nickel(II) orthosilicate (Ni₂SiO₄) (space group Fd3̄m), Mg-on-Ni substitution, site fraction 1/8 | HISS | calculated widest gap near the Fermi level 5.835 eV | calculated gap between filled and empty levels 5.835 eV | net spin moment of the cell 14 μB | largest spin moment on one atom 1.765 μB
Ni₃Rh₃Nb₂ (space group Pmmm), neutral O at an interstitial site, 32-site supercell, all Δμ = 0 relative to the elemental phases | DFT (PBEsol) | formation energy 2.73 eV
ScYSe₂ (space group P3̄m1) | DFT (PBEsol) | lowest optical phonon at the zone centre (negative if imaginary) 152.8 cm⁻¹
Cr₃Ge (space group Pm3̄n), Ga-on-Cr substitution, site fraction 1/24 | PET-OMat-S (machine-learned potential) | substitution energy 1.54 eV
(1 0 0)-oriented Bf-titanium monoboride surface, 6.5 Å thick layer | HSE06 hybrid DFT | density of states within about 0.2 eV of the Fermi level 0.446 states/eV per atom
HgK₂Te₂ (space group Ibam), Bi-on-Te substitution, site fraction 1/12 | r²SCAN+rVV10 | net spin moment of the cell 1 μB | largest spin moment on one atom 0.388 μB
V₃PO₇, thin film exposing the (112̄0) face, approximately 8 Å thick, indexed in the unit cell of the ordered structure | PBEsol+U | largest spin moment on one atom 2.097 μB
IrTi₃ (space group Immm) | r2SCAN meta-GGA | lattice constant a 3.075 Å | lattice constant b 4.439 Å | lattice constant c 9.131 Å
K₃H₂Cl (space group P3̄m1) | r2SCAN meta-GGA | shear modulus (Hill average) 10.08 GPa | Young's modulus (Hill average) 24.71 GPa | elastic constant C11 27.10 GPa | elastic constant C12 8.60 GPa | elastic constant C13 9.35 GPa | elastic constant C33 26.29 GPa
SnY (space group P2₁/m) | r2SCAN meta-GGA | lattice constant a 4.490 Å | lattice constant b 4.298 Å | lattice constant c 6.136 Å | density 6.257 g/cm³ | mean distance to the nearest neighbour 3.065 Å | mean distance from Y to its 7 nearest neighbours 3.223 Å
L12 Ir₃Sc (space group Pm3̄m), Nb-on-Sc substitution, site fraction 1/8 | r2SCAN meta-GGA | density of states within about 0.4 eV of the Fermi level 0.851 states/eV per atom
SnSi₅C₃Ge₃ (space group Pmm2), neutral Sn antisite on the Si site (site 4 of 5), 48-atom simulation cell | GFN1-xTB (tight binding) | density of states within about 0.4 eV of the Fermi level 0.086 states/eV per atom
(101̄0)-oriented Pd₂Te₃ surface (space group P3̄m1), 10.6 Å thick layer | HSE06 hybrid DFT (remark: doubtful: it includes the strain energy of another functional's geometry) | surface energy 0.25 J/m2
delafossite copper gallium oxide, Mo-on-Ga substitution, 25% Mo doping | RS-DDH | calculated widest gap near the Fermi level 1.865 eV | calculated gap between filled and empty levels 1.865 eV | net spin moment of the cell 3 μB | largest spin moment on one atom 2.512 μB [measured: undoped CuGaO2 (R-3m): band gap 2.55 eV (powder, optical absorption)]
Cd3Zn3S4Se2 (space group P-4m2), neutral Se vacancy, 24-atom cell, from the pure elements | HSE06 hybrid DFT (remark: doubtful: it includes the strain energy of another functional's geometry) | formation energy 2.96 eV
In₄Au₂Cu₂AgPd₃ (space group P3m1) | r2SCAN meta-GGA | density 11.47 g/cm³ | mean distance to the nearest neighbour 2.713 Å | lattice constant a 4.562 Å | lattice constant c 11.30 Å | mean distance from Cu to its 14 nearest neighbours 2.969 Å | mean distance from Au to its 14 nearest neighbours 2.984 Å
NiYSi (space group I4₁md) | HSE06 hybrid DFT | density of states within about 0.4 eV of the Fermi level 0.501 states/eV per atom
(112̄0)-oriented AlInLa surface (space group P6̄m2), 11.9 Å thick layer | vdW-DF3-opt1 (remark: doubtful: it includes the strain energy of another functional's geometry) | surface energy 1.14 J/m2
(1 1 0)-oriented ordered Sn₀.₅Ge₀.₂₅Si₀.₂₅ surface (space group I4̄2d), H-terminated 6.4 Å slab | r2SCAN meta-GGA | electron affinity 3.34 eV
(1 1 0)-oriented β-nickel(II) pyrophosphate surface, 5.0 Å thick layer | vdW-DF-cx (remark: not the ground state) | electron affinity 6.02 eV
Mg3MnN3 (space group Cmcm), P substituting for N (6-fold site), 1 in 12 | r²SCAN+rVV10 | substitution energy 2.84 eV
Al₂In₃AsSb₄ (space group C2), neutral Al vacancy, 30-site supercell, all Δμ = 0 relative to the elemental phases | HSE06 hybrid DFT (remark: doubtful: it includes the strain energy of another functional's geometry) | formation energy 3.50 eV
TaHfSe₂Te₂ (space group C2/m), free-standing 2D crystal, N = 2 layers | optB88-vdW | work function 4.56 eV
AlPdPt₂ (space group P4/mbm), Zn-on-Al substitution, site fraction 1/8 | DFT (PBEsol) | density of states within about 0.4 eV of the Fermi level 0.579 states/eV per atom
aluminum diboride (AlB₂) (space group P6/mmm), Zr-on-Al substitution, site fraction 1/18 | SevenNet-0 (machine-learned potential) | substitution energy -2.82 eV
ZrMoN2 (space group R-3), neutral Mo vacancy (site 1 of 2), 48-atom cell, from the pure elements | r2SCAN meta-GGA (remark: doubtful: it includes the strain energy of another functional's geometry) | formation energy 1.36 eV
SrSi2-type barium disilicide, Ti-on-Ba substitution, site fraction 1/8 | PBEsol+SOC | net spin moment of the cell 1.936 μB | largest spin moment on one atom 1.104 μB | largest orbital moment on one atom, in size 0.032 μB
AlY₄S₃ (space group Cmmm), P-on-S substitution (site 2 of 2), site fraction 1/12 | SevenNet-l3i5 (machine-learned potential) | substitution energy 0.79 eV
Pt₄VSSe₉ (space group P3m1), Te-on-Se substitution (site 8 of 9), site fraction 1/27 | r²SCAN+D3(BJ) (remark: doubtful: the cells may differ in a second way, such as a distortion that only some of them made, so their differences needn't come from the stated change) | substitution energy 0.16 eV
(0 1 0)-oriented NbAlSc₂O₇ surface (space group Cm), 4.4 Å thick layer | r²SCAN+rVV10 | surface energy 1.57 J/m2
Al₃Ir₂ (space group P3̄m1), neutral Kr at an interstitial site, 45-atom supercell, Al-rich conditions | r2SCAN meta-GGA | formation energy 4.42 eV
Sn₂Ag₅Pd (space group P3m1), neutral Sn vacancy (next to 3 Ag, 3 Pd and 6 Sn), 32-site supercell, all Δμ = 0 relative to the elemental phases | PET-OMAD-S (machine-learned potential) | formation energy 0.44 eV